Crystal & Space group & Case & Theory & Remark & Result & experimental value \\
\hline
NaMgSb & P4/nmm & -2.4% biaxial strain in the (001) plane & SevenNet-l3i5 (machine-learned potential) & - & lowest optical phonon at the zone centre (negative if imaginary) 66.13 cm⁻¹ & - \\
CdMgSSe & P3m1 & uniaxial strain ε = +0.5% along [1-100] & DFT (PBE) & - & lattice constant a 4.223 Å; lattice constant c 13.68 Å; density 3.908 g/cm³; mean distance to the nearest neighbour 2.535 Å; shortest distance from Cd to its first shell of neighbours 2.570 Å; longest distance from Cd to its first shell of neighbours 2.673 Å & - \\
BaO$_{6}$PbTi$_{2}$ & Amm2 & +1.5% (001) biaxial strain & DFT (PBEsol) & - & volume 12.9 Å³ per atom & - \\
MgO$_{3}$Ti & I4/mcm & - & MACE-MPA-0 (machine-learned potential) & - & volume 10.7 Å³ per atom & MgO3Ti (R-3): volume 10.25 Å³/atom (diffraction) \\
AlInN$_{2}$ & Pmc2$_{1}$ & - & DFT (r2SCAN) & - & lowest optical phonon at the zone centre (negative if imaginary) 98.54 cm⁻¹ & - \\
InO$_{4}$V & Cmmm & - & DFT-LDA & - & calculated band gap 0.57 eV & - \\
GeIn$_{2}$Na$_{2}$S$_{6}$ & Cc & - & DFT (PBEsol) & - & volume 25.2 Å³ per atom & volume 25.07 Å³/atom (293 K, diffraction) \\
Ga$_{4}$Se$_{3}$Te & P3m1 & +2.25% [1-100]/[0001] shear strain & HSE06@PBE & - & calculated smallest direct gap 1.069 eV & - \\
NiAs-type CoS & P6$_{3}$/mmc & - & DFT (PBEsol) & - & lowest optical phonon at the zone centre (negative if imaginary) 92.51 cm⁻¹ & - \\
Ga$_{4}$S$_{2}$SeTe & - & 2D form, biaxial in-plane strain ε = +1% & PBEsol+D3(BJ) & - & mean electron effective mass 0.19 electron masses & - \\
CoCu$_{3}$ & R-3m & -3% (11-20) biaxial strain & DFT (PBEsol) & - & calculated band gap 0.00 eV & - \\
BGa$_{5}$P$_{6}$ & P3m1 & - & PET-OMat-S (machine-learned potential) & without LO-TO splitting & highest zone-center phonon frequency 707 cm⁻¹ & - \\